{"formula": "(110)-oriented FeV surface", "sg": "Pm-3m, #221", "case": "12.0 Å thick film", "xc": "DFT-PBEsol", "calculated band gap [eV]": 0.00}
{"formula": "CuPt-ordered Ga2PAs", "xc": "HSE06@PBE", "calculated band gap [eV]": 1.80, "experiment": "GaP0.5As0.5 (alloy, F-43m): band gap = 2.05 eV"}
{"formula": "BiSbSe3", "sg": "Cc", "case": "(010) surface, 7.5 Å film", "xc": "HSE06@PBE", "calculated band gap [eV]": 1.70}
{"formula": "(010)-oriented beta-AlAgO2 surface", "case": "10.3 Å thick film", "xc": "DFT-r2SCAN", "calculated band gap [eV]": 1.13, "experiment": "bulk AlAgO2 (Pna21): band gap = 2.95 eV (powder)"}